| Crystal | Space group | System | expt. | Theory | Calculated electronic band gap [eV] |
|---|---|---|---|---|---|
| calcium tin selenide (Ca3SnSe4) | #221 | - | - | r²SCAN+rVV10 | 0.2 |
| Nb2O5 | Cmcm | - | Nb2O5 (phase not stated): band gap = 3.4 eV (n-type) | DFT-HSE06 | 4.2 |
| LaCd3As3 | Cmcm | - | - | DFT-r2SCAN | 0.7 |
| Sb(BF4)F4 | #14 | - | - | DD-r²SCANH with spin-orbit coupling | 11.4 |
| Sc2Mg2C | P-3m1 | - | - | DFT-r2SCAN | 0.0 |
| CaZr(BO3)2 (calcium zirconium borate) | #148 | - | - | DFT-HSE06 | 6.3 |
| Sr-Ag compound SrAg2 | #74 | - | - | DFT-r2SCAN | 0.0 |
| strontium zirconium oxide (Sr6ZrO8) | #225 | - | - | r²SCAN0 | 6.3 |
| Ag3AsS4 | Pmn21 | - | - | DD-RSH-CAM with spin-orbit coupling | 2.0 |
| mercury cadmium zinc selenide (Hg2Cd2ZnSe5) | #119 | - | - | DFT-r2SCAN | 0.3 |
| Cd2GeSiP4 | #82 | - | - | DFT-HSE06 | 2.1 |
| lutetium aluminum osmium oxide (Lu17Al6OsO36) | #1 | - | - | DFT-HSE06 | 2.4 |
| Ba2ZrSe2S2 | #139 | - | - | DFT-HSE06 | 1.1 |
| sulvanite-type copper tantalum selenide | #215 | - | band gap = 2.43 eV (powder, optical absorption) | r²SCANh | 2.4 |
| Ba8Sr7Bi8PtIn8O48 | #1 | - | - | B3LYP | 1.1 |
| ordered Mg0.25Zn0.75Se | #121 | - | - | DFT-r2SCAN | 2.2 |
| Zr2CTe | P63/mmc | - | - | DFT-r2SCAN | 0.0 |
| CuSe2 (copper diselenide) | #121 | without spin polarization | CuSe2 (Pa-3): band gap = 0 eV (a metal, no gap) | r²SCAN+rVV10 | 0.0 |
| magnesium indium ruthenium fluoride (Mg8In7RuF40) | #5 | - | - | DFT-HSE06 | 2.8 |
| Ag2HgGeSe2S2 | #5 | - | - | DD-RSH-CAM with spin-orbit coupling | 1.3 |
| niobium zinc nitride (Nb3Zn3N) | #227 | - | - | DFT-r2SCAN | 0.0 |
| Ca3WO6 (tricalcium tungstate) | #146 | - | Ca3WO6 (P21/c): band gap = 3.6 eV (powder, diffuse reflectance) | r²SCAN+rVV10 | 3.9 |
| AgInTeS | #24 | - | - | DFT-HSE06 | 1.2 |
| Ca3H5Cl | #63 | - | - | DFT-HSE06 | 3.0 |
| Y-Fe-Ga compound YFe6Ga6 | #71 | - | - | DFT-r2SCAN | 0.0 |
| BaP2 | P21/c | - | - | DFT-HSE06 | 1.1 |
| bismuthinite (bismuth trisulfide) | #62 | - | band gap = 1.3 eV (direct) | r²SCAN+rVV10 | 1.6 |
| titanium tungsten cobalt germanide (Ti7WCo16Ge8) | #225 | - | - | DFT-r2SCAN | 0.0 |
| Sc4Hf12ON15 | #229 | without spin polarization | - | DFT-r2SCAN | 0.0 |
| ordered Mg0.5Cd0.5O | #166 | - | - | r²SCANh | 2.9 |
| beta-NaFeO2-type magnesium silicon nitride | - | - | band gap = 5.6 eV (wurtzite-type superstructure, orthorhombic, powder, X-ray absorption and emission spectroscopy) | GW (G0W0 from r²SCAN) | 6.3 |
| ordered Ge0.5Si0.5O2 | #82 | - | - | DD-r²SCANH with spin-orbit coupling | 9.5 |